First-principles data

## monoclinic LiSr7Ir16O48 (Cm)
r2SCAN results
remark: the magnetic order is undecided
net magnetization: 0.00 T

## VO (Pmmn)
r2SCAN+U results
net magnetization: 0.00 T
ferromagnetic stabilization energy relative to the lowest competing magnetic order: -329 meV per magnetic atom

## triclinic MgV4O10 (P-1)
r2SCAN+U results
remark: the magnetic order is undecided
net magnetization: 0.13 T
ferromagnetic stabilization energy relative to the lowest competing magnetic order: 0.0 meV per magnetic atom

## monoclinic Sr3Co2O6 (C2/m)
r2SCAN+U results
net magnetization: 0.00 T
experiment: Sr3Co2O6 (R-3c): saturation moment per atom = 0.4091 μB (powder, in a saturating field, SQUID magnetometry)

## Mg10Ni5Sc4O21 (C2/m)
HSE06 results
remark: the magnetic order is undecided
net magnetization: 0.17 T
ferromagnetic stabilization energy relative to the lowest competing magnetic order: -31 meV per magnetic atom

## tetragonal YMn2Ge2 (I4/mmm)
r2SCAN results
net magnetization: 0.00 T
magnitude of the spin polarization at the Fermi level: 0.00 %

## monoclinic Mg3Co2Mn2O8 (C2/m)
r2SCAN+U results
net magnetization: 0.15 T
ferromagnetic stabilization energy relative to the lowest competing magnetic order: -45 meV per magnetic atom

## triclinic Co16MoO4(TeO6)4(TeO3)3 (P1)
r2SCAN+U+rVV10 results
net magnetization: 0.38 T
ferromagnetic stabilization energy relative to the lowest competing magnetic order: -12 meV per magnetic atom

## orthorhombic MnFe2Sn3 (Cmmm)
r2SCAN results
net magnetization: 0.79 T
ferromagnetic stabilization energy relative to the lowest competing magnetic order: 9.1 meV per magnetic atom

## orthorhombic LiCrSiO4 (Imma)
r2SCAN+U results
net magnetization: 0.00 T
ferromagnetic stabilization energy relative to the lowest competing magnetic order: -49 meV per magnetic atom

## monoclinic Mg8CdMo15O32 (Cm)
r2SCAN+U results
net magnetization: 0.00 T
ferromagnetic stabilization energy relative to the lowest competing magnetic order: -197 meV per magnetic atom

## MnCoGe (Pnma)
r2SCAN results
net magnetization: 1.20 T
magnitude of the spin polarization at the Fermi level: 84 %
experiment: saturation moment per atom = 1.29 μB (TiNiSi type)

## orthorhombic NiCr2O4 (Imma)
r2SCAN+U results
remark: the magnetic order is undecided
net magnetization: 0.00 T
ferromagnetic stabilization energy relative to the lowest competing magnetic order: -50 meV per magnetic atom
experiment: NiCr2O4 (spinel): saturation moment per atom = 0.0471 μB (4.2 K, at 10 kOe)

## monoclinic LiY7Cu16O32 (P2)
HSE06 results
remark: the magnetic order is undecided
net magnetization: 0.00 T
ferromagnetic stabilization energy relative to the lowest competing magnetic order: -1 meV per magnetic atom